Q: What does HISS+SOC give for AuSnInSe<sub>3</sub> [Cmcm, #63]?
A: The calculated band gap is 1.1 eV.

Q: What does DFT-r2SCAN give for RuCo<sub>2</sub>Pt<sub>2</sub>Al<sub>5</sub> [Amm2, #38]?
A: The calculated band gap is 0.0 eV.

Q: What does MS0 give for ordered Ba<sub>0.5</sub>Sr<sub>0.5</sub>Te [P4/mmm, #123]?
A: The calculated band gap is 2.2 eV.

Task: estimate the DFT-PBEsol result for the (110) surface of Ni [Fm-3m] (3.7 Å film).
Answer: calculated band gap 0.0 eV
Measurements on bulk Ni (Fm-3m) find a band gap of 0 eV (a metal, no gap).

Task: estimate the DFT-HSE06 result for double perovskite Ba<sub>2</sub>MgMoO<sub>6</sub>.
Answer: calculated band gap 3.6 eV
In experiments on it, the band gap is 2.7 eV (powder, diffuse reflectance).

Q: What does DFT-r2SCAN give for Ti2MoSeTe5 [Cm]?
A: The calculated band gap is 0.0 eV.

Task: estimate the DFT-HSE06 result for Ag<sub>2</sub>AlGaSe<sub>4</sub> [Pc, #7].
Answer: calculated band gap 2.0 eV

Q: What does DFT-HSE06 give for the (010) surface of Ba<sub>2</sub>SrAl<sub>2</sub>As<sub>4</sub> [C2/m, #12] (d<sub>slab</sub> = 4.2 Å)?
A: The calculated band gap is 1.9 eV.

Q: What does HISS give for Zr2TiSnTe8 [P2/m]?
A: The calculated band gap is 0.0 eV.

Task: estimate the PBEsol+DMFT result for the (110) surface of ScNi<sub>2</sub>Ga [Fm-3m, #225] (d<sub>slab</sub> = 4.2 Å).
Answer: calculated band gap 0.0 eV

Q: What does DFT-r2SCAN give for the (100) surface of La<sub>6</sub>ZnIn [I4/mmm, #139] (d<sub>slab</sub> = 5.3 Å)?
A: The calculated band gap is 0.0 eV.

Task: estimate the LDA (VWN) result for a sheet of Y2CBr2 [R-3m] (2 layers).
Answer: calculated band gap 0.8 eV

Task: estimate the DFT-HSE06 result for the (100) surface of Ta6Ru5Rh [C2/m] (18.7 Å film).
Answer: calculated band gap 0.0 eV

Task: estimate the DFT (LDA) result for Ga2SeS [R3m].
Answer: calculated band gap 1.0 eV

Task: estimate the sX-LDA result for MnSbS2Cl [Pnma] (remark: not the ground state).
Answer: calculated band gap 2.1 eV

Task: estimate the vdW-DF-cx result for ordered Ta<sub>1.5</sub>Nb<sub>1.5</sub>In [I4mm, #107].
Answer: calculated band gap 0.0 eV

Q: What does DFT-PBEsol give for the (010) surface of Ca<sub>2</sub>LaIr [Pnma, #62] (d<sub>slab</sub> = 9.6 Å)?
A: The calculated band gap is 0.0 eV.

Q: What does DFT-HSE06 give for Sc<sub>2</sub>SnGeSb<sub>2</sub>Te<sub>8</sub> [Pm, #6]?
A: The calculated band gap is 0.7 eV.

Q: What does mBEEF give for the (10-10) surface of MgVN2 [R-3m] (4.2 Å film) (remark: doubtful)?
A: The calculated band gap is 0.0 eV.

Q: What does DFT-PBEsol give for HgZn3STe3 [P3m1]?
A: The calculated band gap is 0.0 eV.

Q: What does DFT-HSE06 give for HfZrMoZn [F-43m, #216]?
A: The calculated band gap is 0.0 eV.

Q: What does DFT-PBEsol give for a (100)-oriented film of CoPt<sub>2</sub>Ni<sub>4</sub> (slab thickness of about 8 Å, indexed in the ordered cell, Pt atoms nearest the surface replaced with Pd)?
A: The calculated band gap is 0.0 eV.

Task: estimate the GW (G0W0@PBEsol) result for the (100) surface of Al3PAs2 [I-4m2] (6.0 Å film).
Answer: calculated band gap 1.3 eV

Task: estimate the DFT-HSE06 result for a (11-20) film of RbScS2 (about 10 Å thick, with Na for the outermost Rb).
Answer: calculated band gap 2.6 eV